DFT results

We ran DFT-PBE on Ba2PNbO6 (space group P4/mmm) and found that its density of states N(E) averaged over approximately EF ± 0.2 eV is 0.063 states/eV per atom.
When Au is calculated with DFT (LDA), the density of states N(E) averaged over approximately EF ± 0.2 eV is 0.282 states/eV per atom, the average Fermi velocity is 13.43 10⁵ m/s, the G_VRH is 26.45 GPa, the E_Hill is 75.87 GPa, the elastic constant C11 is 211.7 GPa and the elastic constant C12 is 182.5 GPa. In experiments on it, the shear modulus is 27 GPa (fcc), the Young's modulus is 80 GPa (fcc, 298 K), the C11 is 186 GPa (fcc) and the C12 is 161 GPa.